DFT results

Sc4CoCu3 (space group P4/mmm); r2SCAN; DOS within ~0.2 eV of E_F: 0.644 states/eV per atom; electron spin polarization in an energy window around E_F: 7.72 %; VRH shear modulus G: 47.80 GPa; isotropic Young's modulus in the Voigt–Reuss–Hill (VRH) scheme: 123.0 GPa; single-crystal elastic constant C11: 156.6 GPa; single-crystal elastic constant C12: 63.62 GPa
As2BaSb (space group C2/m), 1 GPa; SG4; DOS within ~0.2 eV of E_F: 0.162 states/eV per atom
MoPtS6Ti (space group P3m1), same cell size and shape as PtSnMoS6; HSE06; DOS within ~0.2 eV of E_F: 0.102 states/eV per atom
B1 CTi, -0.5% strain applied along the [110] axis; PBEsol; DOS within ~0.2 eV of E_F: 0.149 states/eV per atom; E(ε) − E(0): 0.341 meV atom⁻¹; axial stress under uniaxial loading (tensile positive): -2.178 GPa; Fermi velocity averaged over the Fermi surface: 5.579 10⁵ m/s
S2V (space group R3m); rev-vdW-DF2; DOS within ~0.2 eV of E_F: 0.834 states/eV per atom
Ge6Ta2Ti (space group C222), +1.6% strain applied along the [001] axis; BEEF-vdW; DOS within ~0.2 eV of E_F: 0.301 states/eV per atom; axial stress under uniaxial loading (tensile positive): 5.069 GPa
CoPt (space group R-3m), same cell size and shape as PtRu; WC; DOS within ~0.2 eV of E_F: 1.169 states/eV per atom; Fermi velocity averaged over the Fermi surface: 3.699 10⁵ m/s; electron spin polarization in an energy window around E_F: -66.18 %; largest atomic spin magnetic moment: 1.976 μB; vs experiment: unstrained CoPt (P4/mmm): ordered moment 1.7 μB (powder, for Co, neutron diffraction)
CN3Nb3Ti (space group P3m1), -2.4% strain applied along the [11-20] axis; PBEsol; DOS within ~0.2 eV of E_F: 0.400 states/eV per atom; E(ε) − E(0): 6.174 meV atom⁻¹; axial stress under uniaxial loading (tensile positive): -8.039 GPa
CoGe2 (space group P4_2/mnm); HSE06; DOS within ~0.2 eV of E_F: 0.283 states/eV per atom
K2NbO6Ru (space group Fm-3m); r2SCAN-L; DOS within ~0.2 eV of E_F: 0.568 states/eV per atom
Pt2Si3 (space group P6_3/mmc), +3% isotropic strain within the (10-10) plane; PBEsol+SOC; DOS within ~0.2 eV of E_F: 0.322 states/eV per atom
NbMo (space group R-3m); LDA; DOS within ~0.2 eV of E_F: 0.832 states/eV per atom; Fermi velocity averaged over the Fermi surface: 6.210 10⁵ m/s; ΔE relative to Imm2: 371.0 meV atom⁻¹
Ge2HgSnTe4 (space group Cmmm); r2SCAN; DOS within ~0.2 eV of E_F: 0.327 states/eV per atom
Cr2PtRh (space group Cmmm), same cell size and shape as V2RhPt; PBEsol; DOS within ~0.2 eV of E_F: 1.189 states/eV per atom; Fermi velocity averaged over the Fermi surface: 3.059 10⁵ m/s; electron spin polarization in an energy window around E_F: 34.80 %; VRH shear modulus G: 145.9 GPa; isotropic Young's modulus in the Voigt–Reuss–Hill (VRH) scheme: 356.3 GPa; largest atomic spin magnetic moment: 0.510 μB
Cu4Ti3 (space group I4/mmm), -1.2% isotropic strain within the (001) plane; LDA; DOS within ~0.2 eV of E_F: 0.615 states/eV per atom; electron spin polarization in an energy window around E_F: -1.52 %; largest atomic spin magnetic moment: 0.172 μB; vs experiment: unstrained Cu4Ti3 (I4/mmm): ordered moment 0.17 μB (single crystal, for Ti, 5 K, single-crystal neutron diffraction)
MgMnRh2 (space group Fm-3m); BLYP (remark: not the ground state); DOS within ~0.2 eV of E_F: 1.058 states/eV per atom; Fermi velocity averaged over the Fermi surface: 2.644 10⁵ m/s; electron spin polarization in an energy window around E_F: 54.85 %; largest atomic spin magnetic moment: 3.703 μB
PtSn4 (space group Ccce), +0.5% strain applied along the [100] axis; PBEsol; DOS within ~0.2 eV of E_F: 0.314 states/eV per atom; E(ε) − E(0): 0.205 meV atom⁻¹; axial stress under uniaxial loading (tensile positive): 0.587 GPa
AlF6K2 (space group P-3m1), 15 GPa; OFR2; DOS within ~0.2 eV of E_F: 1.206 states/eV per atom
Fe4MnNiPt4 (space group P4mm); WC; DOS within ~0.2 eV of E_F: 0.726 states/eV per atom; electron spin polarization in an energy window around E_F: -30.49 %; largest atomic spin magnetic moment: 3.297 μB
Pt3ReSc2Si4 (space group P-4m2); PBEsol+SOC; DOS within ~0.2 eV of E_F: 0.445 states/eV per atom
Co6NbTi (space group Fm-3m); LDA; DOS within ~0.2 eV of E_F: 1.118 states/eV per atom
MnAl2Ge (space group P63/mmc); PBEsol; DOS within ~0.2 eV of E_F: 0.456 states/eV per atom
Nb8Si (space group I4/mmm); HSE06; DOS within ~0.2 eV of E_F: 0.762 states/eV per atom
AuPb (space group P2_1/m), same cell size and shape as AuSn; WC (remark: doubtful: it relaxed to a cell whose proportions differ from the given one's by over 8%); DOS within ~0.2 eV of E_F: 0.379 states/eV per atom; Fermi velocity averaged over the Fermi surface: 9.136 10⁵ m/s
CrMnPt6 (space group P4/mmm); PBEsol+SOC; DOS within ~0.2 eV of E_F: 1.080 states/eV per atom; largest atomic spin magnetic moment: 3.691 μB; max. abs. orbital moment on a single atom: 0.175 μB
Co3Fe2Pd2 (space group C2/m); HSE12s; DOS within ~0.2 eV of E_F: 0.309 states/eV per atom; electron spin polarization in an energy window around E_F: -36.08 %; largest atomic spin magnetic moment: 3.397 μB
STi (space group P-6m2), +2.4% isotropic strain within the (11-20) plane; PBEsol; DOS within ~0.2 eV of E_F: 0.166 states/eV per atom; Fermi velocity averaged over the Fermi surface: 2.193 10⁵ m/s; E(ε) − E(0): 16.45 meV atom⁻¹; mean in-plane normal stress in the tension-positive convention: 7.626 GPa
CrV7 (space group I4/mmm); LDA; DOS within ~0.2 eV of E_F: 1.609 states/eV per atom
SrO4 (space group P2/m); r2SCAN+D3(BJ); DOS within ~0.2 eV of E_F: 1.177 states/eV per atom
InNiPtRu (space group F-43m); LDA; DOS within ~0.2 eV of E_F: 1.529 states/eV per atom; Fermi velocity averaged over the Fermi surface: 1.508 10⁵ m/s; electron spin polarization in an energy window around E_F: -15.38 %; largest atomic spin magnetic moment: 0.535 μB
Au4LaPb3 (space group P4/mmm); r2SCAN (remark: doubtful); DOS within ~0.2 eV of E_F: 0.360 states/eV per atom
BaCu2Pb2Y (space group P-3m1); PBEsol; DOS within ~0.2 eV of E_F: 0.458 states/eV per atom